Calculated properties

BaMg2(PO4)2 (P21/c), no spin | r²SCAN0 | volume 14.2 Å^3/atom
silver diphosphide (AgP2) (No. 14) | r2SCAN | volume 18.9 Å^3/atom; vs experiment: volume = 18.76 Å³/atom (diffraction)
Rb2RuO4 (Pnma) | r2SCAN | volume 19.9 Å^3/atom
Ni3SiB (No. 12) | r2SCAN | volume 9.8 Å^3/atom
La4Al2O9 (No. 14) | r²SCAN+rVV10 | volume 15.7 Å^3/atom
YRh6Sb4 (P-6m2) | r2SCAN | volume 18.1 Å^3/atom
BaSrZnWO6 (No. 216) | r2SCAN | volume 13.0 Å^3/atom
Y2SnSb (No. 63) | r²SCAN+rVV10 | volume 28.5 Å^3/atom
tetragonal double perovskite Sr2CdWO6 | HSE06 | volume 13.6 Å^3/atom
half-Heusler MgPdSb (No. 216) | r2SCAN | volume 20.8 Å^3/atom
Hf2MoO6 (P21/c) | r²SCAN+rVV10 | volume 11.9 Å^3/atom
Hg2SiS4 (No. 82) | r²SCAN+rVV10 | volume 22.6 Å^3/atom